{"compound": "YTeI", "space_group": "P4/nmm", "method": "r²SCAN", "theoretical energy band gap [eV]": 1.18}
{"compound": "AlBN2", "space_group": "R3m, No. 160", "system": "P = 1.5 GPa", "method": "B1WC", "theoretical energy band gap [eV]": 4.40}
{"compound": "ordered Cd0.25Hg0.5Zn0.25S", "space_group": "Amm2, No. 38", "method": "HISS", "theoretical energy band gap [eV]": 1.79}
{"compound": "rubidium sodium copper oxide (RbNa2CuO2)", "space_group": "I4/mmm, No. 139", "system": "with the lattice vectors of CsNa2CuO2", "method": "HSE", "theoretical energy band gap [eV]": 3.21}
{"compound": "InGaAl2Sb4", "space_group": "C2/m", "method": "optB88-vdW", "theoretical energy band gap [eV]": 0.00}
{"compound": "radium cadmium antimonide (RaCd2Sb2)", "space_group": "P-3m1, No. 164", "system": "P = 2 GPa", "method": "HSE", "theoretical energy band gap [eV]": 0.58}
{"compound": "half-Heusler IrNbGe", "method": "PBE0+SOC", "theoretical energy band gap [eV]": 1.93}
{"compound": "CuNa2PS4", "space_group": "I-42m, No. 121", "method": "WC", "theoretical energy band gap [eV]": 1.45}
{"compound": "Cs3RbS2", "space_group": "P-4m2", "system": "at 0.5 GPa", "method": "PBE0-1/3", "theoretical energy band gap [eV]": 4.08}
{"compound": "wolframite-type WMgO4", "system": "biaxially strained by +1.6% in the (001) plane", "experimental value": "unstrained WMgO4 (wolframite, monoclinic, P2/c): band gap = 4.06 eV", "method": "DD-r²SCANH", "theoretical energy band gap [eV]": 5.85}
{"compound": "Ti-Pd compound Ti2Pd3", "space_group": "C2/m, No. 12", "method": "SG4", "theoretical energy band gap [eV]": 0.00}
{"compound": "GaScZnSe3Te", "space_group": "P1, No. 1", "system": "with the lattice vectors of ZnAlGaSe3Te", "method": "HSE12", "theoretical energy band gap [eV]": 2.50}
{"compound": "scandium titanium platinum nitride (ScTi2PtN)", "space_group": "I4/mcm, No. 140", "method": "MS0", "theoretical energy band gap [eV]": 0.00}
{"compound": "magnesium hafnium oxide (MgHf2O5)", "space_group": "Cmcm, No. 63", "method": "HSE", "theoretical energy band gap [eV]": 6.45}
{"compound": "AuCs5SOSe", "space_group": "P4mm, No. 99", "method": "HSE", "theoretical energy band gap [eV]": 2.61}
{"compound": "W-Cu-Al compound WCuAl", "space_group": "Fmmm, No. 69", "method": "HSEsol", "theoretical energy band gap [eV]": 0.00}